First-principles data

When PbSnSTe (space group R3m) (-1.5% biaxial strain in the (0001) plane, other dimensions held) is calculated with MACE-MPA-0 (machine-learned potential), the E(ε) − E(0) is 3.508 meV atom⁻¹ and the mean in-plane stress (negative in compression) is -1.262 GPa.
We ran PBEsol on Nb3Si (space group Pm-3m) and found that its avg. Fermi velocity v_F is 3.004 10⁵ m/s.
We ran PW91 on a sheet of BiSbSeTe2 (+1.5% uniaxial strain in its plane, at right angles to a shortest lattice vector) and found that its conduction band minimum below the vacuum level is 4.42 eV.
When InBiS2 (space group P-6m2, no. 187) (under 1.5 GPa pressure) is calculated with PBEsol, the volume is 26.6 Å³ per atom.
We ran PBE on Sr2TiMoO6 (space group I4/m, no. 87) (remark: doubtful) and found that its net magnetic moment μ is 0.04 μB/atom.
When BaSnPCl (space group R3m, no. 160) is calculated with PET-OMat-S (machine-learned potential) (remark: without LO-TO splitting), the highest-frequency Γ mode without LO–TO splitting is 242 cm-1.
We ran SevenNet-0+D3(BJ) (machine-learned potential) on anatase hafnium dioxide (space group I4_1/amd, no. 141) and found that its volume is 14.0 Å³ per atom. In the lab, HfO2 (P21/c) shows a volume of 11.53 Å³/atom (diffraction).
We ran MACE-MPA-0 (machine-learned potential) on MgSn2O3 (space group Cmc2_1, no. 36) and found that its volume is 18.3 Å³ per atom.
When Ta2NS (space group Amm2, no. 38) (uniaxial ε_[010] = +2.4%, ε_⊥ = 0) is calculated with PBEsol, the calculated electronic band gap is 0.00 eV.
We ran SevenNet-0+D3(BJ) (machine-learned potential) on H12CuSnN2O6 (space group P-1, no. 2) and found that its volume is 7.6 Å³ per atom. Experimentally, H12CuSnN2O6 (P-1) has a volume of 7.88 Å³/atom (diffraction).
When Al2AsSb (space group R3m, no. 160) (+1% biaxial strain parallel to (0001)) is calculated with WC, the calculated smallest direct gap is 0.340 eV.
When SrCaTi2O6 (space group I-42m, no. 121) (ε_biax = +1.6% in the (001) plane, all other strains zero) is calculated with LDA, the calculated electronic band gap is 2.04 eV.
We ran LDA on MgZn4S5 (space group R3m) (+3% biaxial strain in the (0001) plane, other dimensions held) and found that its hole effective mass (harmonic mean over directions) is 0.449 m_e, its E(ε) − E(0) is 18.41 meV atom⁻¹ and its mean in-plane stress (negative in compression) is 5.001 GPa.
When beta-VSO5 (space group Pnma, no. 62) is calculated with r2SCAN, the net magnetic moment μ is 0.00 μB/atom.
We ran HSE06 on cubic strontium titanium oxide (-0.8% biaxial strain parallel to (001)) and found that its calculated smallest direct gap is 3.646 eV. In the lab, unstrained SrTiO3 (perovskite, Pm-3m) shows a smallest direct gap of 3.75 eV (ellipsometry).
We ran SevenNet-l3i5 (machine-learned potential) on YSc2N3 (space group P2/m, no. 10) and found that its incompressibility is 181 GPa.